Calculated properties

[LC-ωPBE+SOC] Hg4ZnSe2Te3 (R3m): mean atomic volume = 29.6 Å^3/atom
[MS2] SrRuIrSi2 (I-4m2): mean atomic volume = 17.7 Å^3/atom
[PET-OMAD-S+D3(BJ) (machine-learned potential)] In2Ga2AlSb5 (Imm2, orthorhombic): mean atomic volume = 29.9 Å^3/atom
[BLYP] zinc-blende boron phosphide (F-43m, cubic), uniaxial strain ε = -1.2% along [001]: mean atomic volume = 12.1 Å^3/atom; vs lab value: unstrained BP (F-43m): volume = 11.68 Å³/atom (diffraction)
[HISS+SOC] TiNbC (R3m, rhombohedral): mean atomic volume = 13.4 Å^3/atom
[DFT (LDA)] Au3Cu5 (Cmmm, orthorhombic): mean atomic volume = 13.2 Å^3/atom
[DFT-PBEsol] Hf4Au4InGa3 (P-43m, cubic): mean atomic volume = 20.3 Å^3/atom
[HISS] Ti2VSi3 (Amm2), at 12 GPa: mean atomic volume = 12.8 Å^3/atom
[DFT-r2SCAN] SrLa2SnO6 (R-3, rhombohedral), uniaxial strain ε = -3% along [11-20]: mean atomic volume = 15.5 Å^3/atom
[DFT-r2SCAN] WMo2 (Cmme, orthorhombic): mean atomic volume = 15.7 Å^3/atom
[DFT (LDA)] Nb2NiAl3 (P63/mmc, hexagonal): mean atomic volume = 14.3 Å^3/atom
[Stillinger-Weber (force field)] Zn2SeTe (Pmm2): mean atomic volume = 25.6 Å^3/atom
[r2SCAN+SOC] YV2Ga2 (I4/mmm, tetragonal), under an applied pressure of 5 GPa: mean atomic volume = 16.8 Å^3/atom
[HSEsol] TiGe (Cmcm): mean atomic volume = 15.4 Å^3/atom
[r2SCAN+rVV10] beta-PbO2 (P42/mnm), +1.5% uniaxial strain along [100] (remark: doubtful: the cells may differ in a second way, such as a distortion that only some of them made, so their differences needn't come from the stated change): mean atomic volume = 14.1 Å^3/atom; vs lab value: unstrained PbO2 (P42/mnm): volume = 13.88 Å³/atom (diffraction)
[DFT-HSE06] ZrNb2Si2 (P4/mbm, tetragonal): mean atomic volume = 16.5 Å^3/atom
[DFT-r2SCAN] LiMg2AlO4 (I-42m, tetragonal): mean atomic volume = 11.0 Å^3/atom
[DFT (LDA)] ordered Rb0.6K0.4I (Immm, orthorhombic): mean atomic volume = 39.8 Å^3/atom
[PET-OMat-S (machine-learned potential)] GaP2 (Pa-3, cubic): mean atomic volume = 18.3 Å^3/atom
[PET-OMat-S (machine-learned potential)] Cd2MnS3 (P63mc), +2% biaxial strain in the (11-20) plane (remark: not the ground state): mean atomic volume = 25.3 Å^3/atom
[DFT-PBEsol] BeZnS2 (P3m1), -1% uniaxial strain along [1-100]: mean atomic volume = 16.6 Å^3/atom
[PET-OMat-S (machine-learned potential)] Sc2Se2Te (Immm, orthorhombic), +1.5% biaxial strain parallel to (100): mean atomic volume = 27.8 Å^3/atom
[r2SCAN+D3(BJ)-ATM] Ti2GeC (R-3m, rhombohedral): mean atomic volume = 13.3 Å^3/atom
[SOGGA11] La2NiSn (R3m, rhombohedral) (remark: doubtful: the cell isn't fully relaxed): mean atomic volume = 24.7 Å^3/atom
[SG4] rock-salt indium phosphide: mean atomic volume = 20.1 Å^3/atom; vs lab value: InP (F-43m): volume = 25.03 Å³/atom (diffraction)
[PET-OMat-S (machine-learned potential)] BaGa2Te4 (Cccm, orthorhombic): mean atomic volume = 36.9 Å^3/atom
[DFT-PBEsol] PdIn (Pm-3m, cubic), -2% biaxial strain parallel to (111): mean atomic volume = 16.8 Å^3/atom
[HSEsol] Al2NP (P3m1, trigonal), +1.6% biaxial strain parallel to (11-20): mean atomic volume = 15.0 Å^3/atom
[DFT (LDA)] NbNi6Al (P-6m2, hexagonal): mean atomic volume = 11.2 Å^3/atom
[HISS] ordered Ge0.5Si2.5C (Pmm2, orthorhombic), uniaxial strain ε = +3.6% along [100]: mean atomic volume = 14.9 Å^3/atom
[PET-OMat-S (machine-learned potential)] InPSnS (R3m, rhombohedral): mean atomic volume = 27.2 Å^3/atom
[HSE12s] Y2ZrN3 (P-3m1, trigonal): mean atomic volume = 13.4 Å^3/atom